Calculated properties

Formula; Symmetry; Case; Functional; Remark; Result; lab value
Cr₂VO₅; P-1; -; PBE+U; -; mass per unit volume 4.72 g/cc; -
YCo₂B₆; Cmmm; -; r²SCAN; -; formation energy -0.4 eV/atom; -
SrPb₂(PF₆)F₅; P1; gap: HSE06, wavelength: 589, thickness: 500; r²SCAN+rVV10 with independent particles and HSE06's gap; -; ε∞ (IPA) 2.59; -
Ti₂H₃; Pn-3m; -; r²SCAN; -; magnetic moment 0.0 μB per atom; -
NbV(BO3)2; P-1; -; r²SCAN+U; -; calculated VBM–CBM gap 0.6 eV; -
Ba2InBSe5; Pmc21; -; HSE; -; calculated smallest valence-to-conduction band separation at the same k-point 2.29 eV; -
lead monoxide; Pnma; -; r²SCAN+rVV10; -; magnetic moment 0.0 μB per atom; -
SrCu(SeO₃)₂; C2/c; -; constrained RPA (on PBEsol's bands without spin); -; "ratio of the intersite electron-transfer energy cost to the hopping-induced orbital broadening 6.51; correlation strength U/W of the frontier d bands from constrained RPA 8.52; partially screened Coulomb interaction U of the frontier d bands (cRPA) 3.3 eV"; -
ScMgAl₂B₂C₂; P3m1; -; r²SCAN; -; "modulus of elasticity in shear 104 GPa; tensile modulus 256 GPa"; -
Bi₂Mg₂Ti₂O₉; Pbam; -; r²SCAN; -; magnetic moment 0.0 μB per atom; -
Mn₅O₈; R-3m; -; r²SCAN+U; -; "magnetisation μ0M 1.59 T; ferromagnetic stabilization energy relative to the lowest competing magnetic order 3 meV per magnetic atom"; -
aluminium selenide; P2₁; -; HSEsol; -; calculated VBM–CBM gap 2.9 eV; Al2Se3 (defect wurtzite, P63mc): band gap 3.1 eV (300 K)
double perovskite Ba₂MgTeO₆; -; -; r²SCAN; -; electronic contribution to the dielectric constant from r2SCAN 3.73; -
V₉Si₆N₂; P312; no spin; r²SCAN; -; average volume per atom 12 Å^3/atom; -
CaMn₂P₂; P-3m1; -; r²SCAN+rVV10; -; "maximum atomic magnetic moment μ_max 3.82 μ_B; magnetisation μ0M 0.00 T; ferromagnetic stabilization energy relative to the lowest competing magnetic order -412.5 meV per magnetic atom"; ordered moment 4.2 μB (single crystal, for Mn, 6 K, single-crystal neutron diffraction)
rubidium calcium tantalate; Amm2; -; r²SCAN; -; "mass per unit volume 6.26 g/cc; signed distance to the hull of all other phases (positive above) 28 meV/atom; cohesive energy 6.72 eV/atom"; -
CsKGeI6; I-4; -; HSE; -; calculated VBM–CBM gap 0.7 eV; -
UTe₂I₂; C2/m; -; r²SCAN+rVV10; -; "maximum atomic magnetic moment μ_max 2.19 μ_B; magnetisation μ0M 0.00 T; ferromagnetic stabilization energy relative to the lowest competing magnetic order -5 meV per magnetic atom"; -
Rb₂Pb₂O₃; P4₂/nnm; -; r²SCAN+rVV10; -; formation energy -1.4 eV/atom; -
Rb2La4O7; Pm; -; a learned potential, on a structure that the potential relaxed and DFT didn't; -; "MLIP-relaxed volume (no DFT relaxation) 19.06 Å^3/atom; MLIP formation energy (MLIP-relaxed structure, no DFT relaxation) -3.148 eV/atom; MLIP energy above competing phases (MLIP-relaxed structure, no DFT relaxation) 73 meV/atom"; -
YPtSi; P-6m2; -; r²SCAN; -; "mass per unit volume 8.66 g/cc; signed distance to the hull of all other phases (positive above) 44 meV/atom; cohesive energy 6.07 eV/atom; DOS at EF 0.68 per eV per atom"; -
CsCuO₂; C2/c; -; r²SCAN+U; -; formation energy -1.2 eV/atom; -
Sr6Bi2AsN; Fm-3m; -; r²SCAN+rVV10; -; "mass per unit volume 5.17 g/cc; cohesive energy 3.56 eV/atom"; -
LiBaAsP₆; P2₁/m; -; r²SCAN; -; formation energy -0.5 eV/atom; -
scheelite-type lithium yttrium molybdate; I-4; -; r²SCAN; -; "mass per unit volume 4.73 g/cc; signed distance to the hull of all other phases (positive above) -2 meV/atom; cohesive energy 5.91 eV/atom"; LiYMo2O8 (scheelite, I41/a): density 4.67 g/cm³ (single crystal)
Ca2Ni5O8; Immm; -; r²SCAN+U; -; formation energy -1.5 eV/atom; -
rhombohedral dichromium triselenide; R-3; -; GGA-PBE; -; formation energy -0.5 eV/atom; Cr2Se3 (phase not stated): formation enthalpy -268 kJ/mol, or -0.556 eV/atom (derived from transport rate data, chemical transport rates)
Ca₂As; Pnma; -; GGA-PBE; -; "mass per unit volume 3.15 g/cc; signed distance to the hull of all other phases (positive above) 123 meV/atom; cohesive energy 3.13 eV/atom; DOS at EF 0.34 per eV per atom"; -
Mn2OTe; P4/mmm; -; r²SCAN; -; "mass per unit volume 5.91 g/cc; cohesive energy 4.03 eV/atom"; -
NaLaNiRuO₆; R3; -; r²SCAN+U; the magnetic order is undecided; "maximum atomic magnetic moment μ_max 1.64 μ_B; magnetisation μ0M 0.00 T; absolute spin polarisation at the Fermi level 0.0 %; ferromagnetic stabilization energy relative to the lowest competing magnetic order -1 meV per magnetic atom"; -
Li₂MnN₂; P-4m2; -; r²SCAN; the magnetic order is undecided; magnetic moment 0.0 μB per atom; -
LiMoF4; P2/c; -; HSE; -; "calculated smallest valence-to-conduction band separation at the same k-point 4.33 eV; mass per unit volume 4.20 g/cc"; -